Calculated properties

* W₃Ni [Pm3̄m]: PET-OMAD-S (machine-learned potential) cell volume per atom 14 Å³/atom
* Pt [Fm-3m]: r²SCAN cell volume per atom 15 Å³/atom; vs experiment: volume = 15.09 Å³/atom (diffraction)
* AuAlGa [F-43m], 1 + 1 superlattice: PBE+D3(BJ) cell volume per atom 18 Å³/atom
* BN [F4̄3m], P = 8 GPa: PET-MAD-S 1.6 (machine-learned potential) cell volume per atom 6 Å³/atom; vs experiment: BN (F-43m) at ambient pressure: volume = 5.91 Å³/atom (diffraction)
* rock-salt MgS [Fm3̄m], P = 10 GPa: r2SCAN+D3(BJ) cell volume per atom 16 Å³/atom; vs experiment: MgS (Fm-3m) at ambient pressure: volume = 17.61 Å³/atom (diffraction)
* Al2AsSb [P-4m2]: LDA cell volume per atom 25 Å³/atom
* YRu₂Si₂ [I4/mmm]: LDA cell volume per atom 16 Å³/atom
* Ag₃VSe₄ [I4̄3m]: PET-MAD-S 1.6 (machine-learned potential) cell volume per atom 21 Å³/atom
* B2 RuAl: r²SCAN cell volume per atom 13 Å³/atom; vs experiment: volume = 13.39 Å³/atom (diffraction)
* ZnOsO4 [P2/c]: GGA-PBEsol cell volume per atom 11 Å³/atom
* LuRh₂ Laves phase: LDA cell volume per atom 16 Å³/atom; vs experiment: volume = 17.04 Å³/atom (diffraction)
* MgGeN₂ [R3m], (0001)-plane biaxial strain: -0.75%: GGA-PBEsol cell volume per atom 12 Å³/atom
* α-Ga₂O₃: GGA-PBE cell volume per atom 10 Å³/atom; vs experiment: Ga2O3 (C2/m): volume = 10.44 Å³/atom (273 K, diffraction)
* PbAs₂O₆ [P3̄1m]: PET-OMAD-S (machine-learned potential) cell volume per atom 13 Å³/atom
* cubic NaO₄Cl: MACE-MPA-0 (machine-learned potential) cell volume per atom 16 Å³/atom; vs experiment: volume = 15.88 Å³/atom (diffraction)
* zinc-blende CdSe [F-43m], +1.6% biaxial strain in the (001) plane: Stillinger-Weber (force field) cell volume per atom 28 Å³/atom; vs experiment: unstrained CdSe (P63mc): volume = 28.05 Å³/atom (diffraction)